Computed values

hexagonal LiI
functional: PBEsol
heat of formation: -1.37 eV atom⁻¹
experiment: LiI (cubic, Fm-3m): formation enthalpy -270.3 kJ/mol (298 K)

C15 Mo2Zr
functional: PBEsol
heat of formation: -0.13 eV atom⁻¹
experiment: formation enthalpy -17.4 kJ/mol (powder, high-temperature direct synthesis calorimetry)

Rh-Ga compound RhGa3 (Pm-3m, #221)
functional: PBEsol
heat of formation: -0.17 eV atom⁻¹
experiment: RhGa3 (P42/mnm): formation enthalpy -179.6 kJ/mol (powder, high-temperature direct synthesis calorimetry)

Al2NP (Pmc21, #26)
functional: PET-OMat-S (machine-learned potential)
heat of formation: -0.86 eV atom⁻¹

strontium calcium iron arsenide SrCaFe4As4 (Cmmm, #65)
functional: LDA
heat of formation: -0.66 eV atom⁻¹

Sc4S3N (Pm-3m, #221)
functional: PET-OMAD-S (machine-learned potential)
heat of formation: -1.85 eV atom⁻¹

wurtzite CdSe (P63mc, #186)
functional: revTPSS
heat of formation: -0.55 eV atom⁻¹
experiment: formation enthalpy -136 kJ/mol (α (hexagonal), 298 K)

TaSiC2 (P3m1, #156)
functional: LDA
heat of formation: 0.11 eV atom⁻¹

Zr2HfCN2 (P-3m1, #164)
functional: r2SCAN
heat of formation: -1.68 eV atom⁻¹

WMoN2 (Pmm2)
functional: PBEsol
heat of formation: -0.41 eV atom⁻¹

LaAgAl2 (P4/nmm)
functional: optB88-vdW
heat of formation: -0.23 eV atom⁻¹

Mo-Ag compound Mo3Ag (Pm-3n, #223)
functional: BLYP
heat of formation: 0.41 eV atom⁻¹